PBEsol run on chalcopyrite CuAlSe2 (I-42d) finished: volume = 21.3 Å³ per atom [measured: volume = 21.54 Å³/atom (diffraction)]